Formula & Symmetry & Case & experiment & Theory & Remark & Result \\
\hline
L10 NiFe & - & at 5 GPa & - & PBEsol & - & volume change -2.213 % \\
cubic Ba$_4$TeSe$_3$ & Pm$\bar{3}$m & - & - & PBE & - & volumetric mass density 4.886 g/cm3; ⟨d$_{NN}$⟩ 3.386 Å; cell parameter a 6.772 Å; avg. NN distance at the Te site (6 neighbors) 3.386 Å \\
cubic Ba$_2$ScTaO$_6$ & Fm$\bar{3}$m & on the lattice of Ba2GaTaO6 & - & r2SCAN & - & ⟨d$_{NN}$⟩ 2.157 Å; avg. NN distance at the Sc site (6 neighbors) 2.065 Å \\
trigonal Sn$_3$GeS$_2$Se$_6$ & P$\bar{3}$m1 & -1.6% biaxial strain in the (0001) plane & - & LDA & - & energy relative to the unstrained structure 4.854 meV/atom; mean in-plane stress (negative in compression) -2.148 GPa \\
trigonal TaNbC & P3m1 & +2% uniaxial strain along [1-100], other dimensions held & - & PBEsol & - & ⟨d$_{NN}$⟩ 2.183 Å; shortest bond length from C to its first coordination sphere 2.182 Å; longest C bond length in the first coordination shell 2.208 Å \\
trigonal WTaS$_3$Se & P3m1 & - & - & PBE+D3(BJ) & - & volumetric mass density 8.002 g/cm3; ⟨d$_{NN}$⟩ 2.457 Å; cell parameter a 3.260 Å; c-axis length 12.18 Å; avg. NN distance at the Ta site (6 neighbors) 2.457 Å \\
tetragonal MgZnCl$_4$ & P$\bar{4}$m2 & - & - & PET-MAD-S 1.6+D3(BJ) (machine-learned potential) & without LO-TO splitting & highest-frequency Γ mode without LO–TO splitting 412 cm-1 \\
tetragonal MnCo$_7$ & P4/mmm & -2% biaxial strain in the (110) plane & - & PBE & - & DOS near E$_F$ (about ±0.2 eV) 1.236 states/eV per atom; spin polarization around the Fermi energy -64.65 %; largest local magnetic moment (spin contribution) 2.907 Bohr magnetons; energy relative to the unstrained structure 10.96 meV/atom; mean in-plane stress (negative in compression) -8.156 GPa \\
trigonal InGaAlSb$_3$ & P3m1 & +2.25% uniaxial strain along [1-100], other dimensions held & - & PET-OMat-S (machine-learned potential) & - & energy relative to the unstrained structure 3.820 meV/atom; longitudinal stress in uniaxial tension (+) or compression (−) 1.661 GPa \\
ScSbSe$_2$Te & - & atomically thin sheet, +0.5% biaxial strain in its plane & - & LDA & doubtful & EA 4.3 eV \\
HfSiO4 & P-6m2 & -2% biaxial strain in the (10-10) plane & unstrained HfSiO4 (I41/amd): volume 10.73 Å³/atom (diffraction) & SevenNet-0 (machine-learned potential) & - & cell volume per atom 23 Å3/atom \\
WZ AlAs & - & - & AlAs (F-43m): band gap 2.16 eV (298 K) & PBEsol0 & - & calculated band gap 3.0 eV \\
monoclinic WReS$_4$ & P2$_1$/m & at 2 GPa & - & LDA & - & calculated band gap 0.0 eV \\
galena (PbS) & Fm$\bar{3}$m & - & density 7.597 g/cm³ (galena, at STP), a = 5.92 Å (galena) & rVV10 & - & volumetric mass density 7.248 g/cm3; ⟨d$_{NN}$⟩ 3.015 Å; cell parameter a 6.030 Å; avg. NN distance at the Pb site (3 neighbors) 3.015 Å \\
Pb2SSe & - & sheet, -2% uniaxial strain in its plane, at right angles to a shortest lattice vector & - & r2SCAN & doubtful & EA 2.8 eV \\
rhombohedral RuFe$_3$C$_4$ & R3 & -0.75% biaxial strain in the (11-20) plane & - & GLLB-SC & doubtful: the k-points may have missed a band edge, or a crossing of bands & directionally averaged hole effective mass (harmonic mean) 1.887 mₑ \\